{"compound": "Ca2AsF", "space_group": "P-3m1", "method": "r2SCAN", "hole effective mass mh* harmonically averaged over directions [mₑ]": 0.352}
{"compound": "WTiO4", "space_group": "Cmmm", "method": "PBEsol", "density of states N(E) averaged over approximately EF ± 0.2 eV [states/eV per atom]": 0.587}
{"compound": "rhombohedral Sb", "space_group": "R-3m", "method": "r2SCAN", "volume per atom [Å3/atom]": 31, "measured": "volume 30.21 Å³/atom (299 K, diffraction)"}
{"compound": "indium monosulfide", "space_group": "P63mc", "method": "r2SCAN", "remark": "doubtful", "density of states N(E) averaged over approximately EF ± 0.2 eV [states/eV per atom]": 0.493, "average electron speed at the Fermi level [10⁵ m/s]": 5.359}
{"compound": "In4BSc3N8", "space_group": "P3m1", "method": "r2SCAN", "formation energy per atom [eV per atom]": -0.7}
{"compound": "InGaSeTe", "space_group": "R3m", "method": "r²SCAN+D4", "remark": "doubtful: it includes the strain energy of another functional's geometry", "formation energy per atom [eV per atom]": -0.5}
{"compound": "YPt3B", "space_group": "R-3m", "method": "PBEsol", "formation energy per atom [eV per atom]": -0.8}
{"compound": "simple cubic bismuth", "method": "PBE+D3(BJ)", "volume per atom [Å3/atom]": 34, "measured": "Bi (R-3m): volume 35.07 Å³/atom (78 K, diffraction)"}
{"compound": "KTiOSe", "space_group": "Pmm2", "system": "(100) in-plane biaxial strain of +1.5%", "method": "PBE", "total magnetic moment per atom [μB/atom]": 0.2}
{"compound": "ordered Sn0.5Ge0.5O2", "space_group": "Cmmm", "system": "(001) in-plane biaxial strain of +1%", "method": "PBEsol", "cell length a [Å]": 6.515, "b lattice parameter [Å]": 6.628, "c lattice constant [Å]": 3.040, "mass density [g/cm³]": 6.461, "⟨dNN⟩ [Å]": 1.938, "shortest Sn–X distance (X in the first shell) [Å]": 2.036}
{"compound": "Fe3Ga3N4Cl4", "space_group": "Imm2", "method": "MACE-MPA-0 (machine-learned potential)", "wavenumber of the lowest-lying optical phonon at the Brillouin zone centre (negative if imaginary) [cm^-1]": 60.37}
{"compound": "TaMo3S8", "space_group": "Pmm2", "system": "-2.4% uniaxial strain along [001], other dimensions held", "method": "r²SCAN+D3(BJ)", "density of states N(E) averaged over approximately EF ± 0.4 eV [states/eV per atom]": 0.217, "E_strained − E_unstrained [meV atom⁻¹]": 8.048, "stress along the uniaxial loading direction (positive for tension) [GPa]": -5.805}
{"compound": "MgBe2As2", "space_group": "P-3m1", "method": "revPBE", "remark": "without LO-TO splitting", "ω_max(Γ) [cm^-1]": 465}
{"compound": "SnF2Br2", "space_group": "Cmmm", "system": "(010) in-plane biaxial strain of +1.2%", "method": "r²SCAN+D3(BJ)", "remark": "without LO-TO splitting", "ω_max(Γ) [cm^-1]": 385}
{"compound": "L10 iron platinum", "space_group": "P4/mmm", "method": "LDA", "total magnetic moment per atom [μB/atom]": 1.5, "measured": "net moment 1.7 μB/atom"}
{"compound": "SnSSe", "system": "ultrathin sheet, biaxial strain ε∥ = +3%", "method": "HSE06@PBE", "calculated direct band gap [eV]": 1.801}